Computed values

According to r2SCAN+D3(BJ), t-Se (P = 4 GPa) (remark: without LO-TO splitting) has an ω_max(Γ) of 214 1/cm. Measurements on Se (trigonal selenium, P3121) at ambient pressure find a highest zone-centre phonon of 237 cm⁻¹ (single crystal, A1, Raman).

At the PBEsol level, orthorhombic Ga₃PAs₂ (space group Imm2) shows a lowest q = 0 optical phonon frequency ν_opt (minus sign if imaginary) of 75.84 1/cm.

According to HSE06, rhombohedral K₂TaNbO₆ (space group R3m) has a calculated band gap Eg of 3.18 eV. Experimentally, KTa0.5Nb0.5O3 (alloy) has a band gap of 3.6 eV.

At the PBEsol level, rhombohedral Ga₂Al₃PSb₄ (space group R3m) shows a calculated band gap Eg of 0.00 eV.

At the GW (G₀W₀@PBE) level, rhombohedral KPO₃ (space group R3m) shows a calculated direct gap Eg,dir of 6.633 eV.

At the SevenNet-l3i5 (machine-learned potential) level, tetragonal Sn₂PbSi (space group I4̄2d) shows a ΔHf of 0.20 eV atom⁻¹.

At the LDA level, rhombohedral Na₂PbHgCl₆ (space group R3) (remark: doubtful: it includes the strain energy of another functional's geometry) shows a ΔHf of -1.37 eV atom⁻¹.

At the HSE06 level, tetragonal RhPt₂Mg₃ (space group P4/mmm) shows a calculated band gap Eg of 0.00 eV.

According to DSH, zinc-blende BeSe (space group F-43m) (+3.38% shear strain between [001] and [110]) has a calculated band gap Eg of 3.82 eV. Experiment gives unstrained BeSe (F-43m) a band gap of 4.2 eV.

At the PBEsol level, RbBaBO3 (space group C2/m) shows a lowest q = 0 optical phonon frequency ν_opt (minus sign if imaginary) of -78.13 1/cm, an orientationally averaged electronic relative permittivity εr,∞ of 3.269 and a long-wavelength refractive index n∞ averaged over polarisation directions of 1.808.

According to PBEsol, hexagonal LuAlCO (space group P6₃mc) has an effective mass of electrons of 0.43 m₀.

At the HSE06 level, SrAg5 (space group F-43m) shows an atomic volume of 21.6 Å³/atom. Experimentally, SrAg5 (P6/mmm) has a volume of 21.29 Å³/atom (diffraction).

At the PET-OMAD-S (machine-learned potential) level, tetragonal TiAu₄ (space group I4/m) ((110)-plane biaxial strain: +2.4%, cell clamped out of plane) (remark: without LO-TO splitting) shows an ω_max(Γ) of 177 1/cm.

At the HSE06+D3(BJ) level, 3R-WS₂ (space group R3m) (under uniaxial strain of +3.6% in the [112̄0] direction) shows a calculated direct gap Eg,dir of 2.127 eV. Measurements on unstrained WS2 (3R, R3m) find a smallest direct gap of 2.06 eV (77 K, A exciton transition energy, exciton binding not added).

At the r²SCAN level, trigonal HfNb₃Ga₂N₂ (space group P3m1) shows an atomic volume of 14.4 Å³/atom.

At the HISS level, monoclinic BaSrLaNbO₆ (space group Cm) (remark: doubtful) shows an effective mass of electrons of 0.90 m₀.

At the r²SCAN level, triclinic InGa₅N₄As₂ (space group P1) (remark: without LO-TO splitting) shows an ω_max(Γ) of 606 1/cm.

At the PET-OMat-S (machine-learned potential) level, Cs2RbBi3Te2SSe3 (space group P1) shows a Hill shear modulus of 14.38 GPa, a Young's modulus (Voigt–Reuss–Hill average) of 36.59 GPa, a highest zone-center phonon frequency of the computed cell of 187.7 1/cm, an energy relative to the composition-weighted average of Cs₃Bi₃Te₂SSe₃ and Rb₃Bi₃Te₂SSe₃ in their Cm forms of 1.572 meV per atom, a ν_VRH of 0.272 and a longitudinal acoustic velocity (polycrystalline average) of 2.829 km/s.

According to HISS, cubic CoMg (space group Pm3̄m) (remark: doubtful) has an atomic volume of 16.9 Å³/atom. When CoMg (Fd-3m) is measured, the volume is 15.57 Å³/atom (diffraction).

At the TASK level, rhombohedral SrZnNBr (space group R3̄m) shows a calculated direct gap Eg,dir of 2.688 eV.

According to HSE06, cubic Sr₂Si (space group Fm3̄m) has a calculated direct gap Eg,dir of 0.785 eV.

According to r²SCAN, cubic MgPdTe (space group F4̄3m) has a ρ_calc of 6.676 g/cm³, a mean NN distance of 2.753 angstrom, an a-axis length of 6.358 angstrom and a mean distance d_avg of the 4 nearest atoms from the Mg site of 2.753 angstrom.

According to HSE06@PBE, NaAsH2 (space group Cm) has a calculated direct gap Eg,dir of 2.229 eV.

At the HSE06 level, tetragonal AlB₃N₄ (space group P4̄m2) (+2.4% isotropic strain within the (001) plane) shows a calculated band gap Eg of 4.61 eV.

According to PBEsol, tetragonal Hf₅Co (space group P4/mmm) has a bulk elastic modulus of 125 GPa.

At the SevenNet-l3i5 (machine-learned potential) level, Lu2AsO2 (space group I4/mmm) shows an atomic volume of 17.0 Å³/atom.

At the optPBE-vdW level, α-MgCl₂ shows an atomic volume of 22.9 Å³/atom. When it is measured, the volume is 21.88 Å³/atom (diffraction).

According to HSE06, Hf2ZrCN2 (space group Fmmm) has an atomic volume of 12.0 Å³/atom.

According to r²SCAN, tetragonal ordered In₀.₇₅Al₀.₂₅P (space group I4̄2m) (-0.8% isotropic strain within the (100) plane) has a lowest q = 0 optical phonon frequency ν_opt (minus sign if imaginary) of 77.19 1/cm, an orientationally averaged electronic relative permittivity εr,∞ of 8.893 and a long-wavelength refractive index n∞ averaged over polarisation directions of 2.982.

According to PBEsol, roquesite (CuInS₂) has a bulk elastic modulus of 76 GPa. As measured, CuInS2 (I-42d) has a bulk modulus of 75 GPa.

According to HSE06, orthorhombic Zr₃MoIr₂ (space group Cmmm) (cell parameters taken from Ti₃MoIr₂) has a density of states within about 0.2 eV of the Fermi energy of 0.363 states/eV per atom.

According to MS0, HfLiZn (space group P-6m2) has a density of states within about 0.2 eV of the Fermi energy of 0.578 states/eV per atom and an average electron speed at the Fermi level of 3.635 10⁵ m/s.